DFT results

With LDA, we obtain for BN (P63/mmc) (+0.5% biaxial strain in the (0001) plane) a theoretical min. direct gap of 3.353 eV. In the lab, BN (hexagonal layered, P63/mmc) shows a smallest direct gap of 6.36 eV (film, 300 K, photocurrent excitation spectroscopy).

With PBE0@PBE, we obtain for HfZrO4 (P21) (+1.2% biaxial strain in the (010) plane) a theoretical min. direct gap of 6.487 eV.

Calculations on 3R-tungsten disulfide (R3m) (pressure: 1 GPa) with PBE+D3(BJ) yield a theoretical min. direct gap of 1.954 eV. In experiments on WS2 (3R, R3m) at ambient pressure, the smallest direct gap is 2.06 eV (77 K, A exciton transition energy, exciton binding not added).

With GW (G0W0 from PBE), we obtain for AlBNP (P3m1) (pressure: 5 GPa) a theoretical min. direct gap of 2.376 eV.

With HSE06, we obtain for titanium orthosilicate (P2) a theoretical min. direct gap of 5.783 eV.

With PBE+D3(BJ), we obtain for BiSbTe3 (R3m) (at 3 GPa) (remark: doubtful: the gap is so narrow that the bands may be crossed or inverted) a theoretical min. direct gap of 0.061 eV.

With r2SCAN+rVV10, we obtain for WMo3S6Se2 (Cm) (pressure: 4 GPa) a theoretical min. direct gap of 1.523 eV.

Calculations on paraelectric lithium niobate (R-3c) (pressure: 10 GPa) with HSE06@PBE yield a theoretical min. direct gap of 4.734 eV. Experiment gives LiNbO3 (R3c) at ambient pressure a smallest direct gap of 4.0 eV (single crystal, 298 K, direct transition).

With r2SCANh, we obtain for In4AlAs5 (Cm) (+3% uniaxial deformation along [010]) a theoretical min. direct gap of 0.862 eV.

Calculations on In2GaAlN4 (Cm) with PBE0@PBE yield a theoretical min. direct gap of 2.337 eV.

Calculations on Ba2ZrTiO6 (Amm2) (+3% biaxial strain in (001), no Poisson relaxation) with rev-vdW-DF2 yield a theoretical min. direct gap of 3.107 eV.

With HSE06@PBE, we obtain for gamma-indium monoselenide (R3m) (-2% uniaxial deformation along [0001]) (remark: doubtful: a single step from semilocal orbitals may not be sound here) a theoretical min. direct gap of 0.637 eV. Measurements on unstrained InSe (rhombohedral, R3m) find a smallest direct gap of 1.35 eV.

With HSE06, we obtain for GeTiO4 (P63) a theoretical min. direct gap of 6.124 eV.

Calculations on hafnium silicate (F-43m) with PW91 yield a theoretical min. direct gap of 4.867 eV.

Calculations on wurtzite zinc oxide (P63mc) (biaxially strained by -0.8% in the (0001) plane) with HSE06@PBE yield a theoretical min. direct gap of 2.579 eV. As measured, unstrained ZnO (wurtzite, P63mc) has a band gap of 3.4 eV (300 K).

With HSE06@PBE, we obtain for Ge3Si3N8 (C2) a theoretical min. direct gap of 4.346 eV.

With PW91, we obtain for InGaP2 (P-4m2) (on the lattice of InGaAs2) a theoretical min. direct gap of 0.419 eV. In experiments on unstrained Ga0.5In0.5P (alloy, F-43m), the band gap is 1.92 eV (298 K, totally disordered alloy, near 1:1 Ga:In).

Calculations on spinel Y2CdS4 (Fd-3m) (-0.5% biaxial strain in the (001) plane) with r2SCAN yield a theoretical min. direct gap of 1.567 eV.

With GW (G0W0 from PBE), we obtain for antifluorite lithium telluride (pressure: 0.5 GPa) a theoretical min. direct gap of 4.613 eV.

Calculations on Ge5Si (P-3m1) with SCAN (remark: doubtful: the gap is so narrow that the bands may be crossed or inverted) yield a theoretical min. direct gap of 0.130 eV.

Calculations on Al2B2N3P (Pmm2) with LDA yield a theoretical min. direct gap of 1.922 eV.

With HSE06@PBE, we obtain for B-niobium pentoxide (C2/c) a theoretical min. direct gap of 4.634 eV. Measurements on Nb2O5 (orthorhombic, Pbam) find a band gap of 3.5 eV.

With HSE06@PBE, we obtain for a 2D slab of phosphorus a theoretical min. direct gap of 2.885 eV.

Calculations on Li2TaNbO6 (Amm2) (+0.75% biaxial strain in the (100) plane) with HSE06@PBE yield a theoretical min. direct gap of 5.481 eV.

With rev-vdW-DF2+U, we obtain for SiWO5 (I4mm) (pressure: 9 GPa) a theoretical min. direct gap of 1.870 eV.

Calculations on Ga2AlAs2Sb (Cm) (under +0.75% shear between [001] and [010]) with LDA yield a theoretical min. direct gap of 0.231 eV.

With PBE0@PBE, we obtain for Li2BaTa2O7 (I4/mmm) (-0.75% uniaxial deformation along [110]) a theoretical min. direct gap of 5.014 eV.

Calculations on CdZnO2 (Cmmm) with r2SCAN yield a theoretical min. direct gap of 0.438 eV.

Calculations on iron oxyfluoride (Pmn21) (biaxially strained by -2.4% in the (001) plane) with LDA yield a theoretical min. direct gap of 0.880 eV.

Calculations on KZnLaH6 (P3m1) with PBE yield a theoretical min. direct gap of 1.751 eV.

With LDA, we obtain for magnesium titanate (I4/mcm) (pressure: 2 GPa) a theoretical min. direct gap of 2.191 eV. In the lab, MgTiO3 (geikielite, R-3) at ambient pressure shows a band gap of 3.7 eV.

Calculations on InGaAl2O6 (R3) (biaxially strained by +0.75% in the (0001) plane) with PBEsol yield a theoretical min. direct gap of 3.244 eV.